Computed values

Calculations on Be2Ge2As3P [C2] with HSE06 yield a calculated min. direct gap of 1.71 eV. With HSE06, we obtain for Nd2NCl3 [Pbcn] (remark: 4f levels left out) a calculated min. direct gap of 4.54 eV and a calculated E_gap with SO coupling of 4.46 eV. With HSE06, we obtain for RbTa(PO4)2 [C2/m] a calculated min. direct gap of 5.20 eV. With HSE06, we obtain for CdGa4Sb4Se [R3m] a calculated min. direct gap of 0.80 eV. Experiment gives TiS3 (P21/m) a band gap of 1.3 eV. Calculations on TiS3 [P21/m] with rev-vdW-DF2 yield a calculated min. direct gap of 0.29 eV. With r²SCAN+U+rVV10, we obtain for CuC3H2O4·H2O [Pmn21] a calculated min. direct gap of 2.65 eV. Calculations on Ba2CdAs2 [Cmc21] with HSE06 yield a calculated min. direct gap of 1.10 eV and a calculated E_gap with SO coupling of 1.05 eV. With HSE06, we obtain for Ba2TaN3 [C2/c] a calculated min. direct gap of 3.01 eV and a calculated E_gap with SO coupling of 2.99 eV. With rev-vdW-DF2, we obtain for ordered InTe0.5S0.5 [P3m1] a calculated min. direct gap of 1.48 eV. Calculations on spinel ZnGa2O4 with HSE06 yield a calculated min. direct gap of 4.67 eV. With HSE06, we obtain for KNd2CuS4 [Cmcm] (remark: 4f levels left out) a calculated min. direct gap of 1.98 eV and a calculated E_gap with SO coupling of 1.86 eV. Calculations on Mg2In2Se2S3 [P-3m1] with HSE06 yield a calculated min. direct gap of 2.35 eV, a calculated E_gap with SO coupling of 2.31 eV, a mass density of 3.94 g/cm^3 and a signed distance to the hull of all other phases (positive above) of 18 meV atom⁻¹. Calculations on BaCa2Ga6O12 [P-6] with HSE06 yield a calculated min. direct gap of 4.90 eV, a calculated E_gap with SO coupling of 4.88 eV, a mass density of 6.07 g/cm^3 and a signed distance to the hull of all other phases (positive above) of 120 meV atom⁻¹. Experiment gives SrCu2GeSe4 (Ama2) a density of 5.279 g/cm³ (orthorhombic, single crystal, from X-ray cell). With HSEsol, we obtain for SrCu2GeSe4 [Ama2] a calculated min. direct gap of 1.93 eV, a calculated E_gap with SO coupling of 1.80 eV, a mass density of 5.40 g/cm^3 and a signed distance to the hull of all other phases (positive above) of -13 meV atom⁻¹. Calculations on pyrite-type CdO2 with HSE06 yield a calculated min. direct gap of 3.19 eV. Measurements on BiNbO4 (Pnna) find a band gap of 3.08 eV (powder, diffuse reflectance). Measurements on BiNbO4 (P-1) find a band gap of 3.36 eV (powder, diffuse reflectance). With HSE06, we obtain for alpha-BiNbO4 a calculated min. direct gap of 4.45 eV and a calculated E_gap with SO coupling of 4.09 eV. With HSE06+D3, we obtain for stibioclaudetite (SbAsO3) [P21/c] a calculated min. direct gap of 4.56 eV, a calculated E_gap with SO coupling of 4.43 eV, a mass density of 5.24 g/cm^3 and a signed distance to the hull of all other phases (positive above) of -13 meV atom⁻¹. With HSE06, we obtain for AgCdGaSe3 [Cm] a calculated min. direct gap of 0.81 eV, a calculated E_gap with SO coupling of 0.79 eV, a mass density of 5.51 g/cm^3 and a signed distance to the hull of all other phases (positive above) of 25 meV atom⁻¹. Calculations on Ca4Ti3O10 [Pbca] with HSE06 yield a calculated min. direct gap of 4.02 eV. Calculations on wurtzite-derived Mg2SbN3 with HSE06 yield a calculated min. direct gap of 2.77 eV, a mass density of 4.38 g/cm^3 and a signed distance to the hull of all other phases (positive above) of 43 meV atom⁻¹. With HSE06, we obtain for BeCdSn2P4 [I-4] a calculated min. direct gap of 1.59 eV and a calculated E_gap with SO coupling of 1.56 eV. Calculations on AlNbO4 [P-421m] with HSE06 yield a calculated min. direct gap of 3.72 eV. With r²SCAN+U, we obtain for Sr2FeAl3O8 [P21] a calculated min. direct gap of 3.63 eV. With HSE06, we obtain for scheelite-type CaSeO4 a calculated min. direct gap of 5.83 eV. With HSE06, we obtain for Ag2SnTe2S [Cc] a calculated min. direct gap of 0.33 eV and a calculated E_gap with SO coupling of 0.22 eV. Calculations on CsTe4 [P21/c] with HSE06 yield a calculated min. direct gap of 0.90 eV and a calculated E_gap with SO coupling of 0.77 eV. With HSE06, we obtain for AgBiOSe [P4/nmm] a calculated min. direct gap of 1.44 eV. Calculations on Cu2ZnSiTe2Se2 [C2] with HSE06 yield a calculated min. direct gap of 1.48 eV and a calculated E_gap with SO coupling of 1.32 eV. With HSE06, we obtain for RhSnS [P21/c] a calculated min. direct gap of 0.91 eV. With HSE06+D3, we obtain for Sb3O2F5 [P2/c] a calculated min. direct gap of 4.96 eV, a calculated E_gap with SO coupling of 4.92 eV, a mass density of 4.94 g/cm^3 and a signed distance to the hull of all other phases (positive above) of -3 meV atom⁻¹. Calculations on NaSnSbTe3 [P3m1] with HSE06 yield a calculated min. direct gap of 0.75 eV and a calculated E_gap with SO coupling of 0.47 eV. As measured, MnCr2O4 (Fd-3m) has a band gap of 2.5 eV (single crystal, 10 K, optical conductivity onset from reflectivity). Calculations on MnCr2O4 [Fd-3m] with HSE06 yield a calculated min. direct gap of 4.17 eV.